Calculated properties

crystal, symmetry, system, functional, result, measured
β-tin(101), -, film thickness 5.7 Å, LDA, surface energy γ 0.47 J/m^2, Sn (I41/amd): mean surface energy 0.68 J/m² (at the melting point)
Cd2PCl(11-20), R3m, film thickness 8.6 Å, GGA-PBEsol, electron affinity χ 4.38 eV, -
BeTa2(101), I4/mcm, film thickness 9.4 Å, GGA-PBEsol, E_vac − E_F 4.15 eV, -
B11 TiCu(001), -, film thickness 11.7 Å, LDA, E_vac − E_F 3.55 eV, -
TiVO4, P-421m, "(100) surface, 4.6 Å film", r²SCAN, mean density of states in a window of roughly ±0.2 eV centred on E_F 0.250 states/eV per atom; spin polarization near the Fermi level 100 %; maximum local spin moment 0.944 μB, -
ordered W0.75Mo0.25(010), Cmmm, film thickness 4.5 Å, GGA-PBEsol, mean density of states in a window of roughly ±0.2 eV centred on E_F 0.991 states/eV per atom, -
nickel germanide (NiGe), R-3m, -, GGA-PBEsol, mean atomic volume 12.8 Å3/atom, NiGe (Pnma): volume 13.40 Å³/atom (diffraction)
BiSbSe2Te, R3m, -, PBE+D3(BJ), mean atomic volume 28.8 Å3/atom, -